Simulation summary

crystal & symmetry & system & method & remark & result & experiment \\
\hline
BeSe$_8$ & #1 & long dopant–dopant distance & LDA & - & theoretical widest gap near the Fermi level 0.405 eV; theoretical gap between filled and empty levels 0.405 eV & - \\
WMo$_3$S$_4$Te$_4$ & #25 & point defect V$_{\mathrm{S}}^{0}$ (next to 3 Mo), 24 atoms per supercell & DD-PBE0 & - & theoretical widest gap near the Fermi level 0.337 eV; theoretical gap between filled and empty levels 0.337 eV & - \\
CsMg2Zn2As3 & P-4m2 & K substituting for Cs, 1 in 4 & HISS & - & theoretical widest gap near the Fermi level 1.777 eV; theoretical gap between filled and empty levels 1.777 eV & - \\
zinc-blende InSb & F-43m & Gd substituting for In, 25% Gd & r2SCAN0 & - & theoretical widest gap near the Fermi level 1.880 eV; theoretical gap between filled and empty levels 1.880 eV; net spin moment of the cell 7 μB; largest spin moment on one atom 7.136 μB & undoped InSb (cubic, F-43m): band gap = 0.18 eV (300 K) \\
RbFeS$_2$ & #71 & point defect Mn$_{\mathrm{Fe}}$, 1 of 8 replaced & DSH & - & theoretical widest gap near the Fermi level 2.197 eV; theoretical gap between filled and empty levels 1.032 eV; net spin moment of the cell 1 μB; largest spin moment on one atom 4.107 μB & - \\
InGaWO6 & P-421m & Hg substituting for Ga, 1 in 4 & GGA-PBEsol & - & theoretical widest gap near the Fermi level 1.179 eV; theoretical gap between filled and empty levels 0.000 eV & - \\
Cd$_3$ZnSe$_3$Te & #6 & - & GGA-PBEsol & - & theoretical widest gap near the Fermi level 0.600 eV; theoretical gap between filled and empty levels 0.600 eV & - \\
MgCd$_5$S$_2$Te$_4$ & #1 & point defect Mg$_{\mathrm{Cd}}^{0}$ (site 3 of 5), 24 atoms per supercell & HSE & - & theoretical widest gap near the Fermi level 1.311 eV; theoretical gap between filled and empty levels 1.311 eV & - \\
Ga2Al3N5 & R3m & neutral N vacancy (site 5 of 5), 40-atom cell & HSE & doubtful: the moment doesn't fit the electron count, so bands are partly filled on this k-mesh & theoretical widest gap near the Fermi level 2.653 eV; theoretical gap between filled and empty levels 0.000 eV; net spin moment of the cell 0.750 μB; largest spin moment on one atom 0.049 μB & Al0.6Ga0.4N (alloy, wurtzite, P63mc): band gap = 4.72 eV (film, 295 K, optical transmission) \\
Pb$_4$S$_3$Se & #2 & point defect V$_{\mathrm{Se}}^{0}$, 32 atoms per supercell & DD-PBE0 & - & theoretical widest gap near the Fermi level 0.387 eV; theoretical gap between filled and empty levels 0.387 eV & - \\
post-perovskite MgSiO$_3$ & - & - & HSE & - & theoretical widest gap near the Fermi level 7.017 eV; theoretical gap between filled and empty levels 7.017 eV & MgSiO3 (enstatite, Pbca): band gap = 8.8 eV (300 K, normal-incidence specular reflectance) \\
SrMg$_5$P$_4$ & #164 & point defect V$_{\mathrm{P}}^{0}$ (4-fold site), 40 atoms per supercell & HSE & doubtful: the k-mesh, or the interpolation on it, may be too coarse & theoretical widest gap near the Fermi level 0.907 eV; theoretical gap between filled and empty levels 0.000 eV; net spin moment of the cell 1 μB; largest spin moment on one atom 0.027 μB & - \\
Ba2ZrTiO6 & P4mm & Fe substituting for Ti, 1 in 4 & r²SCAN & - & theoretical widest gap near the Fermi level 0.848 eV; theoretical gap between filled and empty levels 0.848 eV & undoped Ba2ZrTiO6 (alloy, Pm-3m): band gap = 3.3 eV (diffuse reflectance) \\
Ge$_2$N$_2$O & #36 & point defect In$_{\mathrm{Ge}}$, 1 of 16 replaced & DD-r2SCANH & - & theoretical widest gap near the Fermi level 2.994 eV; theoretical gap between filled and empty levels 1.840 eV; net spin moment of the cell 1 μB; largest spin moment on one atom 0.660 μB & - \\
MnPdO4 & P21/c & Pt substituting for Pd, 1 in 6 & r²SCAN & - & theoretical widest gap near the Fermi level 0.327 eV; theoretical gap between filled and empty levels 0.327 eV & - \\
SiSe$_2$ & #14 & point defect Bi$_{\mathrm{Se}}$ (site 2 of 4), 1 of 16 replaced & HISS & doubtful & theoretical widest gap near the Fermi level 1.362 eV & undoped SiSe2 (phase not stated): band gap = 2.4 eV \\
monoclinic WO$_3$ & #14 & point defect Co$_{\mathrm{W}}$ (site 1 of 2), 1 of 8 replaced & HSE & - & theoretical widest gap near the Fermi level 2.230 eV; theoretical gap between filled and empty levels 2.230 eV; net spin moment of the cell 3 μB; largest spin moment on one atom 0.684 μB & undoped WO3 (P21/c): band gap = 2.7 eV (indirect) \\
Ga$_3$AlP$_2$As$_2$ & #6 & - & HISS & - & theoretical widest gap near the Fermi level 2.369 eV; theoretical gap between filled and empty levels 2.369 eV & - \\
KC & #142 & point defect B$_{\mathrm{C}}$, 1 of 16 replaced & HSE & - & theoretical widest gap near the Fermi level 2.074 eV; theoretical gap between filled and empty levels 2.074 eV; net spin moment of the cell 1 μB; largest spin moment on one atom 0.166 μB & - \\
InGaZnO$_4$ & #63 & point defect Sn$_{\mathrm{In}}$, 1 of 4 replaced & GGA-PBEsol & - & theoretical widest gap near the Fermi level 0.592 eV; theoretical gap between filled and empty levels 0.000 eV & undoped InGaZnO4 (R-3m): band gap = 3.5 eV (single crystal) \\
Hg$_3$Zn$_2$Se$_2$Te$_3$ & #8 & point defect Hg$_{\mathrm{Zn}}^{0}$ (next to 2 Se and 2 Te), 30 atoms per supercell & HSE & - & theoretical widest gap near the Fermi level 0.355 eV; theoretical gap between filled and empty levels 0.355 eV & - \\
Pb$_3$Sn$_2$S$_3$Te$_2$ & #8 & - & LDA & - & theoretical widest gap near the Fermi level 0.444 eV; theoretical gap between filled and empty levels 0.444 eV & - \\
ZrS$_2$Br$_2$ & - & point defect Cl$_{\mathrm{Br}}$ in a sheet, 25% Cl-doped & HISS & - & theoretical widest gap near the Fermi level 2.925 eV; theoretical gap between filled and empty levels 2.925 eV & - \\
Pb$_6$SnTe$_7$ & #148 & point defect Bi$_{\mathrm{Te}}$ (next to 5 Pb and 1 Sn), 1 of 14 replaced & SCAN & doubtful: the cells may differ in a second way, such as a distortion that only some of them made, so their differences needn't come from the stated change & theoretical widest gap near the Fermi level 0.642 eV & - \\
MgAl$_2$O$_4$ spinel & - & point defect P$_{\mathrm{O}}$, 1 of 32 replaced & HSE & - & theoretical widest gap near the Fermi level 3.140 eV; theoretical gap between filled and empty levels 0.782 eV; net spin moment of the cell 1 μB; largest spin moment on one atom 0.328 μB & - \\
SrGe$_2$As$_2$ & - & sheet & LDA & - & theoretical widest gap near the Fermi level 0.509 eV; theoretical gap between filled and empty levels 0.509 eV & - \\
thortveitite (Sc$_2$Si$_2$O$_7$) & #12 & - & DSH & - & theoretical widest gap near the Fermi level 8.607 eV; theoretical gap between filled and empty levels 8.607 eV & - \\
alpha-TeO$_2$ & #92 & point defect Ir$_{\mathrm{Te}}$, 25% Ir-doped & HSE & doubtful: the run may have ended in a false, metastable or unconverged electronic or spin state & theoretical widest gap near the Fermi level 1.573 eV; theoretical gap between filled and empty levels 0.000 eV & undoped TeO2 (α, P41212): optical gap = 3.75 eV \\
Zr2TiGeO8 & I-4 & - & HSE & - & theoretical widest gap near the Fermi level 4.995 eV; theoretical gap between filled and empty levels 4.995 eV & - \\
LiAlMo$_2$O$_8$ & #2 & vanadium at the Mo position (site 1 of 2), 1 of 8 replaced & r²SCAN & - & theoretical widest gap near the Fermi level 2.891 eV; theoretical gap between filled and empty levels 0.787 eV & - \\
BaGa$_4$O$_7$ & #15 & point defect N$_{\mathrm{O}}$ (site 3 of 4), 1 of 14 replaced & PBEsol+D3 & doubtful & theoretical widest gap near the Fermi level 1.470 eV & - \\
UCdO4 & R-3m & - & HSE & - & theoretical widest gap near the Fermi level 3.534 eV; theoretical gap between filled and empty levels 3.534 eV & - \\